SevenNet-l3i5 (machine-learned potential) predicts that CrVO4-type InPO4 in Cmcm (remark: doubtful: it relaxed to a cell whose proportions differ from the given one's by over 8%) has a volume of 13.8 Å³ per atom. As measured, it has a volume of 11.75 Å³/atom (diffraction).

PET-OMAD-S (machine-learned potential) gives In5Al2Sb3As4 in No. 160 a volume of 29.3 Å³ per atom.

PBEsol predicts that K3TeF in Pm-3m has a volume of 28.5 Å³ per atom.

PET-OMAD-S+D3(BJ) (machine-learned potential) gives MoCl6 in P-31m a volume of 22.5 Å³ per atom.

PBEsol predicts that ZrW3B4 in No. 25 has a volume of 10.9 Å³ per atom.

PBEsol gives MgLa2ZrO6 in C2/m a volume of 13.0 Å³ per atom.

PET-MAD-S 1.6 (machine-learned potential) gives Sr3Sc2O5S in No. 123 ((001) biaxial strain, ε = +0.75%) a volume of 16.3 Å³ per atom.

MACE-MPA-0 (machine-learned potential) gives LuTaO4 in No. 13 a volume of 12.6 Å³ per atom. Experimentally, LuTaO4 (P2/c) has a volume of 11.92 Å³/atom (diffraction).

LDA predicts that MoCrN in No. 129 has a volume of 10.2 Å³ per atom.

r2SCAN+D3(BJ)-ATM predicts that N2S3O2 in C2/c has a volume of 17.1 Å³ per atom.

PBEsol predicts that LuInTe2 in No. 160 has a volume of 31.4 Å³ per atom.

PBEsol gives ordered AgTe0.25S1.75 in No. 1 ((001) biaxial strain, ε = +1.2%) a volume of 21.6 Å³ per atom.